{"compound": "Nb4N5", "space_group": "I4/m", "system": "biaxially strained by -0.8% in the (001) plane", "method": "hybrid DFT (HSE06)", "atomic volume [Å³/atom]": 10.9, "observed": "unstrained Nb4N5 (I4/m): volume = 11.28 Å³/atom (diffraction)"}
{"compound": "NaCs2SbSe4", "space_group": "I-42m", "method": "vdW-DF3-opt1", "min. optical phonon freq. at Γ (imag. as negative) [cm^-1]": 37.18}
{"compound": "ZnMg3Ca", "space_group": "I4mm", "method": "BEEF-vdW", "atomic volume [Å³/atom]": 25.6}
{"compound": "TiCu2BaS3Se", "space_group": "P1", "method": "r2SCAN+D3(BJ)-ATM", "remark": "doubtful", "average electronic part of the relative permittivity": 7.479, "isotropically averaged refractive index n(λ → ∞)": 2.735}
{"compound": "HfSr4Ge3O12", "space_group": "P-1", "system": "at the lattice parameters of Ca4HfGe3O12", "method": "evGW0@r2SCAN", "calculated VBM–CBM gap [eV]": 5.66}
{"compound": "GaZnY", "space_group": "P63mc", "system": "under 12 GPa pressure", "method": "LDA (VWN)+SOC", "near-Fermi-level density of states (DOS, window half-width ≈ 0.2 eV) [states/eV per atom]": 0.149}
{"compound": "SnMg4Se2Te3", "space_group": "R3m", "system": "under biaxial strain of +2% in the (0001) plane, other dimensions fixed", "method": "DFT-PBEsol", "remark": "without LO-TO splitting", "highest optical phonon frequency at Γ [cm^-1]": 273}
{"compound": "ZnAg2SiO4", "space_group": "Pc", "system": "biaxially strained by +3% in the (001) plane", "method": "revPBE0", "calculated smallest direct gap [eV]": 2.993}